Simulation summary

Q: What does r2SCAN+U give for barium manganese fluoride (BaMnF5) [#19]?
A: The highest mode slope is 5.2 cm-1/GPa, the highest mode Gruneisen parameter is 0.36, the least Gruneisen parameter of modes from 50 cm-1 is -0.8 and the bulk modulus is 44 GPa.

Task: estimate the r2SCAN+U result for Rh2O3(II)-type Fe2O3.
Answer: highest mode slope 4.0 cm-1/GPa, highest mode Gruneisen parameter 1.30, least Gruneisen parameter of modes from 50 cm-1 -0.2 and bulk modulus 215 GPa
Experiment gives Fe2O3 (hematite, R-3c) a bulk modulus of 228 GPa (isothermal, pressure derivative assumed 4, XRD).

Q: What does r2SCAN give for WGe2 [I4/mmm]?
A: The highest mode slope is 2.1 cm-1/GPa, the highest mode Gruneisen parameter is 1.49, the least Gruneisen parameter of modes from 50 cm-1 is 1.49 and the bulk modulus is 190 GPa.

Q: What does r2SCAN give for Ge2ON2 [#36]?
A: The highest mode slope is 2.5 cm-1/GPa, the highest mode Gruneisen parameter is 0.23, the least Gruneisen parameter of modes from 50 cm-1 is -0.3 and the bulk modulus is 85 GPa.

Q: What does r2SCAN give for CaP2N4 [#9]?
A: The highest mode slope is 6.4 cm-1/GPa, the highest mode Gruneisen parameter is 0.58, the least Gruneisen parameter of modes from 50 cm-1 is 0.12 and the bulk modulus is 112 GPa.

Task: estimate the r2SCAN result for Ag2MnGeS4 [#82].
Answer: highest mode slope 7.2 cm-1/GPa, highest mode Gruneisen parameter 1.20, least Gruneisen parameter of modes from 50 cm-1 0.3 and bulk modulus 62 GPa

Task: estimate the r2SCAN result for CrB-type NiB.
Answer: highest mode slope 3.5 cm-1/GPa, highest mode Gruneisen parameter 1.21, least Gruneisen parameter of modes from 50 cm-1 1.21 and bulk modulus 274 GPa

Task: estimate the r2SCAN+rVV10 result for Bi2Te3 [Fmm2].
Answer: highest mode slope 3.2 cm-1/GPa, highest mode Gruneisen parameter 0.60, least Gruneisen parameter of modes from 50 cm-1 0.4 and bulk modulus 26 GPa
In the lab, Bi2Te3 (R-3m) shows a bulk modulus of 28.1 GPa (powder, equation-of-state fit below 3.2 GPa).